Computed values

compound	space group	case	experiment	functional	remark	result
NbO8TiV2	Pm	-	-	HSE	-	largest spin moment on one atom 1.657 μB
CoNi4O8	C2/m	-	-	GGA-PBEsol	doubtful	largest spin moment on one atom 1.162 μB
CaCoC2O6	R-3	-	-	r2SCAN+rVV10	-	largest spin moment on one atom 2.678 μB
NiTa2O6	P42/mnm	-	ordered moment 1.6 μB (for Ni, 1.5 K, neutron powder diffraction)	MS-B86bl	-	largest spin moment on one atom 1.659 μB
CrFeGeRu	R3m	neutral Cr vacancy defect, supercell of 32 atoms	-	GGA-PBEsol	-	largest spin moment on one atom 1.759 μB
C2Mg	P4_2/mnm	Mo replacing Mg, 1 of 16 replaced	-	r²SCAN	doubtful	largest spin moment on one atom 1.218 μB
EuHCl	P4/nmm	-	-	PBEsol+SOC	-	largest spin moment on one atom 6.601 μB; largest orbital moment on one atom, in size 0.126 μB
Cs2F6KTi	Fm-3m	-	-	HISS	-	largest spin moment on one atom 0.794 μB
Mg14CoGe13O42	R3	-	-	GGA-PBEsol	-	largest spin moment on one atom 0.739 μB
F2OV	Cc	-	-	r²SCAN	-	largest spin moment on one atom 0.818 μB
RhFeNi2O6	R3	-	-	GGA-PBEsol	-	largest spin moment on one atom 1.352 μB
Pd2S4U	C2/c	-	-	LDA+U	-	largest spin moment on one atom 1.887 μB
(100) HfO6TaV surface	P4_2nm	film 7.1 angstroms in thickness	-	HSE	-	largest spin moment on one atom 1.627 μB
BiF8FeSb	Cm	-	-	BEEF-vdW	-	largest spin moment on one atom 3.671 μB
CHo2N2O2	P-3m1	-	-	HISS	-	largest spin moment on one atom 3.943 μB
delafossite CuLaO2	R-3m	Cr replacing Cu, 1 of 8 replaced	-	PBEsol+U	doubtful: differences from other cells or methods may come from unequal k-meshes, smearings or other settings	largest spin moment on one atom 4.066 μB